DFT-LDA predicts that AgAsBr4 (space group P2/m) (at 1 GPa) has an average volume per atom of 25.5 Å³/atom.
revPBE+D3(BJ) predicts that cubic potassium bismuthide has a computed smallest direct gap of 0.533 eV.
SCAN predicts that spinel CdY2S4 (space group Fd-3m) has an average volume per atom of 25.3 Å³/atom.
GFN1-xTB (tight binding) predicts that GeSiC2 (space group P3m1) (+2% biaxial strain in the (0001) plane, other dimensions held) has a strain energy of 13.22 meV per atom and an average in-plane stress (tensile positive) of 8.604 GPa.
DFT-LDA gives CaPbZr2O6 (space group Pmm2) a computed smallest direct gap of 3.530 eV.
r2SCAN meta-GGA gives Rb2PtC2 (space group P-3m1) an effective mass of electrons of 0.30 mₑ.
PET-OMat-S (machine-learned potential) gives TaMnB2 (space group Amm2) an E_form of -0.58 eV per atom.
MACE-MPA-0 (machine-learned potential) predicts that LaTiAl2O6 (space group P4/nbm) has a minimum optical phonon frequency ω_min at the Γ point (imaginary modes negative) of -291.9 cm⁻¹.
GGA-PBEsol gives CuAu-I ordered InGaAs2 (space group P-4m2) an E_form of -0.24 eV per atom.
PET-OMat-S (machine-learned potential) predicts that V4CN3 (space group Pm-3m) has an average volume per atom of 8.8 Å³/atom.
LDA (VWN) gives L10 NiCu a ρλ along the c-axis of 8.803 10⁻¹⁶ Ω m².
GGA-PBEsol gives NbPt2S2Te4 (space group P3m1) (+1% biaxial strain in the (0001) plane) a density of states within about 0.2 eV of the Fermi energy of 0.576 states/eV per atom.
DFT-LDA predicts that Sm2YCdZn4 (space group R-3m) (-1% uniaxial strain along [0001]) has an average volume per atom of 20.3 Å³/atom.
PET-OMat-S (machine-learned potential) gives GaAlNSb (space group Pm) a minimum optical phonon frequency ω_min at the Γ point (imaginary modes negative) of 53.85 cm⁻¹.
GGA-PBEsol gives Ca2TeSe (space group P4/mmm) an average volume per atom of 28.4 Å³/atom.
PBE0@PBE gives GaAl3O6 (space group R-3) a computed smallest direct gap of 7.136 eV. In the lab, GaAl3O6 (alloy, R-3c) shows a band gap of 7.88 eV (film, XPS energy-loss onset).
SevenNet-0 (machine-learned potential) gives TiS (space group P63/mmc) (+3% uniaxial strain along [11-20]) an average volume per atom of 15.1 Å³/atom. In the lab, unstrained TiS (P63/mmc) shows a volume of 15.18 Å³/atom (diffraction).
GGA-PBEsol predicts that ScTaP2 (space group P3m1) has an average volume per atom of 16.9 Å³/atom.
EAM (force field) predicts that NiAu (space group C2/m) (-3% biaxial strain in the (100) plane) has a strain energy of 21.18 meV per atom and an average in-plane stress (tensile positive) of -8.596 GPa.
PBE+U gives EuFe3Al2 (space group P6/mmm) an E_form of -0.07 eV per atom.
SevenNet-0 (machine-learned potential) predicts that GeSi3 (space group P2/m) (-1.6% biaxial strain in the (100) plane) has a minimum optical phonon frequency ω_min at the Γ point (imaginary modes negative) of 105.4 cm⁻¹.
GGA-PBEsol predicts that TaNbMo2 (space group P2/m) (+3.6% uniaxial strain along [100]) has an average volume per atom of 16.5 Å³/atom.
PBE+D3(BJ) gives MgZn3S2Se2 (space group P3m1) (at 2 GPa) an average volume per atom of 21.1 Å³/atom.
AM05 predicts that GeSi5 (space group Pmma) has an average volume per atom of 20.5 Å³/atom.
GGA-PBEsol gives SiGe (space group P3m1) a bulk elastic modulus of 82 GPa.
GGA-PBEsol predicts that germane (space group Cmcm) has a cell length a of 3.871 angstrom, a lattice constant b of 9.812 angstrom, a lattice constant c of 4.175 angstrom, a calculated density of 3.211 g/cm3 and an average nearest-neighbor distance ⟨d_NN⟩ of 1.069 angstrom.
PET-OMat-S (machine-learned potential) predicts that Hf3TiN2 (space group Cc) has an average volume per atom of 14.8 Å³/atom.
MACE-MPA-0 (machine-learned potential) predicts that rutile NiF2 (space group P42/mnm) has an average volume per atom of 11.3 Å³/atom. Measurements on it find a volume of 11.11 Å³/atom (diffraction).
GGA-PBEsol predicts that NiPtAl3 (space group P3m1) (on the lattice of NiCuAl3) has a density of states within about 0.2 eV of the Fermi energy of 0.200 states/eV per atom.
DFT-LDA predicts that ZrPbSi3Ge5 (space group P1) (remark: without LO-TO splitting) has a highest optical phonon frequency at Γ of 382 cm⁻¹.
r2SCAN meta-GGA gives W2MoN3 (space group Imm2) (Imm2 order with 50% unlike pairs) an average volume per atom of 10.2 Å³/atom.
GGA-PBEsol predicts that MgZn4Se3Te2 (space group R3m) (on the lattice of MgCd4Se3Te2) has an average nearest-neighbor distance ⟨d_NN⟩ of 2.620 angstrom and an average nearest-neighbor distance at the 4-coordinate Zn site of 2.678 angstrom.